According to DFT-PBEsol, orthorhombic CoPt2NiAl4 (space group No. 38) has a computed electronic band gap of 0.0 eV.
At the DFT-PBE level, tetragonal germanium(IV) oxide (space group No. 136) (using the TiO2 cell parameters) shows a computed direct band gap of 0.218 eV. In experiments on unstrained GeO2 (rutile, P42/mnm), the band gap is 4.6 eV.
According to PET-OMat-S (machine-learned potential), SnSi5 (space group C2/m) has a Debye temperature from elastic constants of 448.4 K.
According to DFT-r2SCAN, YScAlInN4 (space group Cm) (+2.4% uniaxial strain along [001], other dimensions held) has a ΔE vs. the undeformed cell of 5.058 meV/atom and an axial stress under uniaxial loading (tensile positive) of 5.794 GPa.
According to DFT (LDA), monoclinic PdNiGe2 (space group No. 11) ((001) biaxial strain, ε = +1.5%) has a density of states within about 0.2 eV of the Fermi energy of 0.301 states/eV per atom, a ΔE vs. the undeformed cell of 3.838 meV/atom and a mean in-plane stress σ_∥ (positive = tensile) of 2.917 GPa.
According to DFT-PBE, In2GaAs3 (space group Cm) (Cm order) has a mass density of 5.247 g/cm^3, a mean nearest-neighbour (NN) spacing of 2.568 Å, a unit-cell parameter a of 7.401 Å, a b of 12.82 Å, a c lattice constant of 7.412 Å and an angle β between the conventional lattice vectors a and c of 109.4 °.
At the DFT (LDA) level, Fe3Si (space group Fm-3m) shows a net magnetic moment μ of 1.2 μ_B/atom. Experiment gives it a saturation moment per atom of 1.15 μB (D0_3, polycrystal, 300 K, MPMS magnetometry).
According to PBE+D3(BJ), trigonal Mo2Se3Te (space group No. 156) (uniaxially strained by -1.5% along [11-20], zero transverse strain) has a computed direct band gap of 1.199 eV. As measured, Mo2Se3Te (alloy, P63/mmc) has an optical gap of 1.42 eV (1 layer, photoluminescence peak).
At the HSE06@PBE level, a 2D sheet of GeBiSbTe4 (biaxial strain ε_∥ = +2%) shows a computed direct band gap of 0.817 eV.
At the HSE06@PBE level, defect chalcopyrite cadmium selenogallate (space group No. 82) ((001) biaxial strain, ε = -1%) shows a computed direct band gap of 2.259 eV. Measurements on unstrained CdGa2Se4 (I-4) find a smallest direct gap of 2.41 eV (optical absorption).
According to DFT-r2SCAN, orthorhombic TiHf2NbSi4 (space group No. 47) has a computed electronic band gap of 0.0 eV.
According to PW91, hexagonal nickel monoantimonide (space group No. 194) (using the PdSb cell parameters) has a net magnetic moment μ of 0.0 μ_B/atom.